According to GGA-PBEsol, SiGe (100) in Imm2, #44 (7.9 Å film, hydrogen-capped) has a distance between the slab's top and bottom atomic planes, not counting H of 5.847 Å and a d_min (non-H atoms only) of 2.342 Å. At the optB88-vdW level, Ca₃BN₃ (110) in P4/mmm, #123 (7.6 Å film) (remark: doubtful: it includes the strain energy of another functional's geometry) shows an E_surf of 0.88 J/m^2. According to DFT-LDA, the (11-20) surface of MnSiSb2 in P3m1 (4.0 Å film) has a valence band maximum below the vacuum level of 4.82 eV. According to GGA-PBE, orthorhombic ZnSiN2 in Pna21 has a calculated electronic band gap of 3.44 eV. According to HSEsol, W₂MoSi₆ (001) in C222, #21 (6.6 Å film) has a work function of 4.49 eV. According to MACE-MPA-0 (machine-learned potential), P substituting for As in SrIn2As2 in P63/mmc (1 in 12) has a substitutional energy of 0.04 eV. At the GGA-PBEsol level, B20 NiSi (001) (6.8 Å film) shows an electronic DOS in a window of about ±0.2 eV centered on the Fermi energy of 0.387 states/eV per atom. At the rev-vdW-DF2 level, In₂GaAl₃P₆ in Cm, #8 (remark: doubtful: it includes the strain energy of another functional's geometry) shows a mixing enthalpy with respect to R3m GaAlP₂ and R3m InAlP₂ of -1.222 meV per atom. According to GGA-PBEsol, Cu3Au-type TiZn₃ (111) (11.1 Å film) has a calculated electronic band gap of 0.00 eV. At the LAK level, demicheleite-(Cl) (BiSCl) in Pnma (remark: doubtful: it includes the strain energy of another functional's geometry) shows a ΔEf of -0.82 eV/atom. Experiment gives it a formation enthalpy of -208 kJ/mol, or -0.717 eV per atom (give or take 0.023, at 298 K, from decomposition pressures). According to GGA-PBEsol, TaNbO₅ (010) in P2₁/m, #11 (9.6 Å film) has an E_surf of 0.80 J/m^2. According to PET-OMat-S (machine-learned potential), InGaN₂ in C2/m, #12 has an average volume per atom of 11.4 Å³ per atom. According to GGA-PBEsol, NaBa2ReO6 in Fm-3m has a ΔEf of -2.35 eV/atom. According to GGA-PBE, rock-salt ScN has a lattice parameter a of 4.518 Å, a mass per unit volume of 4.247 g cm⁻³, an average nearest-neighbor distance of 2.259 Å and an average bond length from Sc to its 6 closest atoms of 2.259 Å. Experimentally, it has a = 4.501 Å (rock-salt, relaxed) and a density of 4.21 g/cm³ (B1). According to SevenNet-0 (machine-learned potential), ScAlO₃ in C2/m, #12 (remark: without LO-TO splitting) has a highest Γ-point phonon frequency of 743 cm⁻¹. According to PET-OMat-S (machine-learned potential), Fe6SnGe2Si3 in P3m1 has a Voigt–Reuss–Hill shear modulus of 75.07 GPa, a VRH-averaged elastic modulus E of 192.6 GPa, a maximum phonon frequency at Γ (simulation cell) of 422.7 cm⁻¹ and a mixing enthalpy with respect to P-6m2 Fe₂GeSi and P-6m2 Fe₂SnSi of 9.111 meV per atom. According to PBEsol+D3(BJ), wurtzite GaN (10-10) in P6₃mc, #186 (5.5 Å film) has a valence band maximum below the vacuum level of 5.81 eV. Measurements on GaN (P63mc) find an ionisation energy of 7.5 eV (p-type; sum of electron affinity and band gap). At the r²SCAN level, HfNbZr₂Ti₂N₆ in Amm2, #38 shows an average volume per atom of 11.0 Å³ per atom. According to AM05, HfTiGe₂ (010) in Amm2, #38 (5.7 Å film) has a work function of 3.75 eV. At the GGA-PBEsol level, Si₂GeSn (11-20) in R3m, #160 (6.2 Å film, hydrogen-capped) (remark: doubtful: it includes the strain energy of another functional's geometry) shows a surface energy γ relative to the bulk crystal and gas-phase H₂ of 0.164 J/m^2. According to GGA-PBEsol, a substitutional niobium impurity at the molybdenum site (Nb(Mo)) in α-Na₂MoO₄ (1 in 8) has a cell spin magnetic moment of 1 μ_B and a largest single-site spin moment (m_max) of 0.176 μ_B. According to rev-vdW-DF2, the (11-20) surface of GaAl2SbAs2 in P3m1 (4.2 Å film) has a calculated electronic band gap of 1.69 eV. According to HSE, the (11-20) surface of HgCdSTe in P3m1 (6.6 Å film) has a calculated Eg (direct) of 2.152 eV. At the GGA-PBEsol level, LaYO₃ in P3m1, #156 (remark: doubtful: it includes the strain energy of another functional's geometry) shows a ΔEf of -3.55 eV/atom. At the GGA-PBE level, TiWCu in P3m1 shows a lattice parameter a of 4.554 Å and a c lattice constant of 2.516 Å. At the r²SCAN level, orthorhombic TaNi₃ shows a lattice parameter a of 4.211 Å, a cell parameter along the b axis of 5.064 Å, a c lattice constant of 4.508 Å, a mass per unit volume of 12.33 g cm⁻³, an average nearest-neighbor distance of 2.505 Å and a min. internuclear distance of 2.495 Å. Measurements on it find a = 4.25, b = 5.114, c = 4.542 Å (diffraction, on the paper's own axes). At the GGA-PBE level, a neutral Ni-on-Ge antisite (next to 3 Ir, 1 Ni and 5 Pd) in IrPd2NiGe2 in P21/m (24-atom cell, from the pure elements) shows an energy of formation of 2.07 eV. At the HSE level, Ca₂SnO₄ in Pbam, #55 shows a calculated largest spacing between adjacent energy levels near the Fermi level of 4.267 eV and a calculated HOMO-LUMO gap of 4.267 eV. In experiments on Ca2SnO4 (Pbam), the band gap is 5.05 eV. According to DFT-LDA, Hf₂TiS₆ in C2/m, #12 has a calculated Eg (direct) of 0.469 eV. According to GGA-PBEsol, the (100) surface of TlInBi2 in Pmma (9.7 Å film) has a work function of 3.86 eV. At the TPSS level, a substitutional oxygen impurity at the nitrogen site (O(N)) (next to 4 Sc and 2 Y) in YScN₂ in P4/mmm, #123 (1 in 16) (remark: doubtful: it includes the strain energy of another functional's geometry) shows a substitutional energy of -3.21 eV. At the r²SCAN level, Ni₂TlS₂ (101) in I4/mmm, #139 (7.1 Å film) shows an average nearest-neighbor distance of 2.300 Å, a separation of the film's two opposite outermost atomic planes of 6.264 Å and a min. internuclear distance of 2.093 Å.